galena (PbS) (Fm-3m), +3.6% uniaxial strain along [111] by SCAN => volume 26.7 Å³/atom [experiment: unstrained PbS (Fm-3m): volume = 26.15 Å³/atom (diffraction)]
ordered Cd0.5Hg0.5S (P-4m2, #115) by Stillinger-Weber (force field) => volume 25.0 Å³/atom
SrFePt (Imma, #74) by PBE => volume 19.8 Å³/atom
WRe3B8 (Imm2, #44) by PBEsol => volume 9.1 Å³/atom
K3RbSeO4 (R3m, #160) by vdW-DF-cx => volume 21.9 Å³/atom
Sc5InN6 (P2/m, #10) by MACE-MPA-0 (machine-learned potential) => volume 11.7 Å³/atom
ordered Sc0.25Al0.25Ga0.5N (R3m, #160), -0.8% biaxial strain in the (0001) plane by PET-MAD-S 1.6 (machine-learned potential) => volume 9.4 Å³/atom
MnNi4 (I4/mmm) by MEAM (force field) => volume 11.2 Å³/atom
AgAu2Sn (Pmm2, #25), +2.4% uniaxial strain along [010] by LDA => volume 17.9 Å³/atom
VTaC2 (P4/mmm, #123) by PBE => volume 10.3 Å³/atom
Ge by r2SCAN => volume 22.9 Å³/atom [experiment: volume = 22.64 Å³/atom (298 K, diffraction)]
CuZr (Pm-3m, #221) by PET-OMat-S (machine-learned potential) => volume 17.4 Å³/atom